Q: What does r²SCAN+D3(BJ)-ATM give for Na2Ag2Cl3Br (space group P4/mmm)?
A: The electron band mass is 0.31 m₀.

Q: What does DFT-HSE06 give for Ta2Ti2CN (space group P-3m1)?
A: The calculated bandgap energy is 0.00 eV.

Task: estimate the DFT (LDA) result for zinc-blende SiGe (space group F-43m) (+3.6% uniaxial strain along [001], other dimensions held).
Answer: frequency of the lowest Γ-point optical mode (negative values denote imaginary frequencies) 396.0 cm^-1

Task: estimate the DFT-HSE06 result for CdHgTeSe (space group Cm).
Answer: electron band mass 0.05 m₀

Q: What does DFT-r2SCAN give for AuMgCu2 (space group P4/mmm) (on the lattice of AuAgCu2)?
A: The calculated bandgap energy is 0.00 eV.

Q: What does TASK give for AgCu2AsS4 (space group I-42m)?
A: The hole conductivity effective mass (directional harmonic mean) is 0.327 m₀.

Q: What does DFT-HSE06 give for KNa2POS3 (space group Cm) (+3% biaxial strain in the (001) plane)?
A: The calculated direct gap E_g,dir is 4.343 eV.

Q: What does DFT-PBEsol give for Li2TaBiO6 (space group R3) (+0.5% biaxial strain in the (0001) plane)?
A: The static dielectric constant κ is 31.8.

Task: estimate the DFT-r2SCAN result for HfZrO4 (space group P-4m2) (at 10 GPa).
Answer: relative volume variation -4.498 %

Q: What does DFT (LDA) give for Zn2Mg3Te5 (space group I-4m2)?
A: The volume is 30.3 Å^3/atom.

Task: estimate the DFT-PBEsol result for SrCa5Ga4As8 (space group C2).
Answer: volume 24.2 Å^3/atom

Q: What does DFT-PBEsol give for AgCo2Al3 (space group P4/mmm)?
A: The electronic density of states near the Fermi level (within about 0.4 eV) is 0.477 states/eV per atom and the maximum zone-centre phonon frequency ω_max of the modelled cell is 375.4 cm^-1.

Task: estimate the PET-MAD-S 1.6 (machine-learned potential) result for BaAuGaGe2 (space group I-4m2) (remark: without LO-TO splitting).
Answer: ω_max(Γ) 184 cm^-1

Q: What does DFT-r2SCAN give for Si3Se4 (space group Pbam) (remark: doubtful: the cells may differ in a second way, such as a distortion that only some of them made, so their differences needn't come from the stated change)?
A: The frequency of the lowest Γ-point optical mode (negative values denote imaginary frequencies) is 22.33 cm^-1.

Q: What does DFT-r2SCAN give for Nb3Co2Al3 (space group P-62m)?
A: The electronic density of states near the Fermi level (within about 0.2 eV) is 0.352 states/eV per atom, the spin polarization around the Fermi energy is -5.41 % and the largest single-site spin moment (m_max) is 1.106 μB.

Task: estimate the DFT-HSE06 result for BaLaCuO4 (space group I4mm) (remark: doubtful: it relaxed to a cell whose proportions differ from the given one's by over 8%; without LO-TO splitting).
Answer: ω_max(Γ) 591 cm^-1

Task: estimate the optB86b-vdW result for Ag2HgGeS2Te2 (space group C2) (-4.5% uniaxial strain along [010], other dimensions held).
Answer: calculated direct gap E_g,dir 0.298 eV

Task: estimate the DFT-HSE06 result for B4N2AsP (space group Pm) (at 1.5 GPa).
Answer: volume 8.9 Å^3/atom

Q: What does DFT-HSE06 give for Ta2V3Re (space group R-3m)?
A: The C33 is 418.3 GPa, the C44 is 124.9 GPa, the Hill-averaged Poisson ratio is 0.306, the longitudinal wave speed c_L in a polycrystal is 5.615 km s⁻¹, the v_t (polycrystal) is 2.970 km s⁻¹ and the elastic Debye temperature θ_D is 399.7 K.

Task: estimate the DFT (LDA) result for Cs2MoF5 (space group P4/mmm) (-1.5% biaxial strain in the (001) plane) (remark: not the ground state).
Answer: largest single-site spin moment (m_max) 2.516 μB

Task: estimate the optPBE-vdW result for Ga2Al3Sb5 (space group Cm).
Answer: volume 30.5 Å^3/atom

Task: estimate the DFT-PBEsol result for chalcopyrite silver indium selenide (remark: without LO-TO splitting).
Answer: ω_max(Γ) 203 cm^-1
In the lab, it shows a highest zone-centre phonon of 219 cm⁻¹ (single crystal, polarised far-infrared reflectivity at room temperature).

Q: What does DFT (LDA) give for Ti2InC (space group P63/mmc) (-2.25% uniaxial strain along [0001])?
A: The electronic density of states near the Fermi level (within about 0.2 eV) is 0.306 states/eV per atom, the E_strain is 6.171 meV per atom and the σ_uniaxial (tensile > 0) is -6.005 GPa.

Q: What does DFT-PBEsol give for MnP-type iridium monosilicide?
A: The arithmetic mean of the Voigt and Reuss shear moduli is 95.38 GPa, the VRH-averaged elastic modulus E is 252.2 GPa, the Hill-averaged Poisson ratio is 0.322, the longitudinal wave speed c_L in a polycrystal is 5.281 km s⁻¹, the v_t (polycrystal) is 2.706 km s⁻¹ and the elastic Debye temperature θ_D is 374.1 K.

Q: What does DFT-PBEsol give for WN2 (tungsten dinitride) (space group Fd-3m) (+3.6% biaxial strain in the (001) plane) (remark: without LO-TO splitting)?
A: The ω_max(Γ) is 1194 cm^-1.

Q: What does vdW-DF3-opt1 give for Ca2PdNiZn (space group Imm2)?
A: The calculated bandgap energy is 0.00 eV.

Q: What does HISS give for K5H4F (space group C2/m) (remark: doubtful)?
A: The hole conductivity effective mass (directional harmonic mean) is 1.967 m₀.

Q: What does DFT-HSE06 give for CsKCd2Cl4Br2 (space group I4/mmm)?
A: The E_f is -1.50 eV per atom.

Q: What does DFT (LDA) give for TaMnFeSn (space group F-43m)?
A: The incompressibility is 246 GPa.

Q: What does DFT (LDA) give for CdAlSiN3 (space group P21)?
A: The calculated direct gap E_g,dir is 2.975 eV.

Q: What does r²SCAN+D3(BJ) give for BaHOAt (space group C2/m)?
A: The E_f is -2.08 eV per atom.

Task: estimate the SevenNet-l3i5 (machine-learned potential) result for Sn2Cd2Se3Te (space group Pm) (remark: doubtful: it relaxed to a cell whose proportions differ from the given one's by over 8%).
Answer: frequency of the lowest Γ-point optical mode (negative values denote imaginary frequencies) -28.91 cm^-1